Computed values

| Formula | Space group | Functional | Volume per atom [Å^3/atom] | observed |
|---|---|---|---|---|
| pentaniobium trisilicide | I4/mcm | r2SCAN meta-GGA | 16.0 | volume 15.91 Å³/atom (diffraction) |